formula & space group & lab value & method & atomic volume [Å³ per atom] \\
\hline
cobalt aluminide (CoAl) & P$\bar{6}$m2 & - & PBEsol & 12.0 \\
tetragonal germanium disulfide & I$\bar{4}$2d & volume 22.88 Å³/atom (diffraction) & PBEsol+D3 & 22.1 \\
LiScCoF$_6$ & P4$_2$nm & - & PBE+U & 12.1 \\
rock salt nickel hydride & - & - & r2SCAN & 6.2 \\